PBE+D3(BJ) predicts that Hg2AsI [R3m] has a mean atomic volume of 34 A^3/atom.
DFT (LDA) predicts that tetragonal cesium sodium bismuth chloride [P4/mmm, no. 123] (external pressure of 8 GPa) has a mean atomic volume of 25 A^3/atom. When Cs2NaBiCl6 (Fm-3m) at ambient pressure is measured, the volume is 31.87 Å³/atom (298 K, diffraction).
DFT (PBE) gives orthorhombic NiFe7B4 [Amm2, no. 38] (external pressure of 2.5 GPa) a mean atomic volume of 9 A^3/atom.
DFT (r2SCAN) predicts that orthorhombic FeMg3B8 [Cmmm, no. 65] (remark: doubtful) has a mean atomic volume of 9 A^3/atom.
DFT (r2SCAN) gives trigonal ordered Ga0.5Al0.5Sb [P3m1, no. 156] a mean atomic volume of 29 A^3/atom.
PET-MAD-S 1.6+D3(BJ) (machine-learned potential) predicts that smithsonite (zinc carbonate) has a mean atomic volume of 9 A^3/atom. Experiment gives it a volume of 9.39 Å³/atom (diffraction).
GFN1-xTB (tight binding) gives trigonal Al3P2As [P3m1, no. 156] a mean atomic volume of 21 A^3/atom.
DFT (PBEsol) predicts that In2PAs [P-4m2] has a mean atomic volume of 27 A^3/atom.